DFT results

At the PBEsol level, a nanosheet of HfSSe (uniaxial strain ε$_{xx}$ = +1.6%, x ∥ shortest lattice vector) shows a directionally averaged hole effective mass (harmonic mean) of 0.192 mₑ, a strain energy of 2.160 meV atom⁻¹ and a σ$_{2D}$ (uniaxial, tensile positive) of 1.158 N/m.
According to r2SCAN, Hf$_2$GeSiO$_8$ (I-4, no. 82) has a conduction-band effective mass of 1.35 mₑ.
At the LDA level, Cd (elemental cadmium) (P6/mmm, no. 191) shows a DOS within ~0.2 eV of E$_F$ of 0.367 states/eV per atom.
At the HSE06@PBE level, Ba$_3$SrO$_2$Cl$_4$ (Cm, no. 8) shows a calculated bandgap energy of 5.00 eV.
According to HSEsol, rhombohedral AsBrLi2Na2 (R3m, #160) has a calculated bandgap energy of 0.59 eV.
At the LDA level, LaAgOS (lanthanum silver oxysulfide) (P3m1, no. 156) (uniaxial [1-100] strain of +3.6%) shows a V/N of 20.8 Å3/atom. As measured, unstrained LaAgOS (P4/nmm) has a volume of 18.74 Å³/atom (diffraction).
At the LDA level, CoAg$_2$Cu (Pmm2, no. 25) (under an applied pressure of 6 GPa) shows a DOS within ~0.2 eV of E$_F$ of 0.916 states/eV per atom, a spin polarization ratio near the Fermi energy of -68.85 % and a largest atomic spin magnetic moment of 1.620 μB.
At the revPBE level, HfTiSi4 (Amm2) (+0.75% uniaxial strain along [100]) shows a V/N of 15.7 Å3/atom.
According to PBEsol, AuCu$_2$Sn$_3$ (P-3m1, no. 164) has an E$_f$ of -0.14 eV per atom.
According to LDA (VWN), AlNbO$_4$ (aluminum orthoniobate) (Cmmm, no. 65) has a conduction-band effective mass of 0.85 mₑ.
According to PET-MAD-S 1.6 (machine-learned potential), anti-CdI2-type disilver oxide (uniaxial [11-20] strain of +1%) has a V/N of 14.2 Å3/atom. When unstrained Ag2O (Pn-3m) is measured, the volume is 17.98 Å³/atom (diffraction).
At the PBE level, BaSrSnPbO$_6$ (Pmm2, no. 25) shows a density of 7.072 g/cm^3, a ⟨d$_{NN}$⟩ of 2.230 Å, a unit-cell parameter a of 5.974 Å, a b-axis lattice constant of 5.988 Å, a lattice parameter c of 4.246 Å and an average Sn-site bond length (5 nearest neighbors) of 2.070 Å.
At the PET-MAD-S 1.6+D3(BJ) (machine-learned potential) level, Al$_3$PAsSb (Cm, no. 8) shows a G$_H$ of 36.94 GPa and a VRH Young's modulus of 93.40 GPa.
At the PBEsol level, Ga3PAs2 (P3m1) shows a conduction-band effective mass of 0.06 mₑ.
At the rev-vdW-DF2 level, WMo$_3$O$_{12}$ (Pm, no. 6) (shear strain of +5.4% between the [100] and [001] directions) shows a conduction-band effective mass of 0.89 mₑ.
At the PBEsol level, Ag2CuSn (Pmn21) (-2.4% biaxial strain in the (001) plane) shows a unit-cell parameter a of 4.512 Å, a b-axis lattice constant of 4.866 Å, a lattice parameter c of 6.050 Å, a density of 9.952 g/cm^3, a ⟨d$_{NN}$⟩ of 2.782 Å and a smallest first-neighbour distance of copper of 2.784 Å.
According to LDA, cubic PbZrO3 (Pm-3m) (started as Pmmm) (remark: doubtful: it includes the strain energy of another functional's geometry) has a ΔE relative to P4mm of 42.39 meV atom⁻¹.
At the PBEsol level, SiZr$_2$GeO$_8$ (Pmm2, no. 25) shows a density of 5.492 g/cm^3, a ⟨d$_{NN}$⟩ of 1.911 Å, a unit-cell parameter a of 3.202 Å, a b-axis lattice constant of 3.558 Å, a lattice parameter c of 10.91 Å and an average Si-site bond length (4 nearest neighbors) of 1.840 Å.
At the LDA level, Ge$_2$As$_2$Te$_5$ (P-3m1, no. 164) ((0001) in-plane biaxial strain of -2%) shows a V/N of 25.3 Å3/atom.
At the HSE06 level, a sheet of MoSe2 (on the lattice of MoS2) shows a CBM depth below vacuum of 3.62 eV.
According to PET-MAD-S 1.6+D3(BJ) (machine-learned potential), SnSSe (P3m1, no. 156) has a V/N of 24.4 Å3/atom.
According to AM05, TiSi (titanium monosilicide) (Cmmm, no. 65) ((010) in-plane biaxial strain of +0.8%) has a DOS within ~0.2 eV of E$_F$ of 0.522 states/eV per atom, a strain energy of 0.992 meV atom⁻¹ and an average in-plane normal stress (+ tensile, − compressive) of 1.593 GPa.
At the MACE-MPA-0 (machine-learned potential) level, Al$_2$B$_3$N$_2$P$_3$ (Cm, no. 8) (uniaxial [010] strain of -1.5%) shows a V/N of 12.3 Å3/atom.
At the r2SCAN level, In2AsSb (P-4m2) shows an E$_f$ of -0.29 eV per atom.
According to PBE, chalcopyrite magnesium silicon diphosphide (uniaxial [001] strain of -1.6%) has a V/N of 21.1 Å3/atom. In the lab, unstrained MgSiP2 (I-42d) shows a volume of 20.65 Å³/atom (diffraction).
At the PBE level, GaTaO$_4$ (gallium orthotantalate) (Cmc2$_1$, no. 36) ((010) in-plane biaxial strain of +1%) shows a unit-cell parameter a of 3.765 Å, a b-axis lattice constant of 15.99 Å, a lattice parameter c of 5.224 Å, a density of 6.644 g/cm^3, a ⟨d$_{NN}$⟩ of 1.909 Å and a smallest first-neighbour distance of gallium of 1.883 Å.
According to PBEsol, Zr$_3$MoC$_4$ (C2/m, no. 12) (uniaxial [001] strain of +1.5%) has a DOS within ~0.2 eV of E$_F$ of 0.354 states/eV per atom, a strain energy of 3.418 meV atom⁻¹ and a uniaxial stress (tension positive) of 6.209 GPa.
According to HSE06@PBE, tetragonal hafnium(IV) oxide (uniaxial ε_[001] = +3%, ε$_⊥$ = 0) has a calculated lowest direct bandgap of 6.595 eV. When unstrained HfO2 (monoclinic, P21/c) is measured, the smallest direct gap is 5.61 eV (powder, 300 K, diffuse reflectance).
At the r2SCAN level, Ba4AlFeNb2O12 (Amm2) (+4.5% uniaxial strain along [010]) shows a largest atomic spin magnetic moment of 4.076 μB.
At the LDA level, Sn$_5$CdO$_6$ (Pmm2, no. 25) (+1% (001) biaxial strain, out-of-plane dimension fixed) shows a calculated bandgap energy of 0.00 eV.
According to PBEsol, Cd$_2$SnGeO$_6$ (R3, no. 146) (using the Zn$_2$SnGeO$_6$ cell parameters) has a conduction-band effective mass of 0.21 mₑ.
At the LDA level, Sc$_2$VN$_3$ (P-3m1, no. 164) (uniaxial [11-20] strain of +2.4%) shows a strain averaged over the two transverse directions of -0.506 %.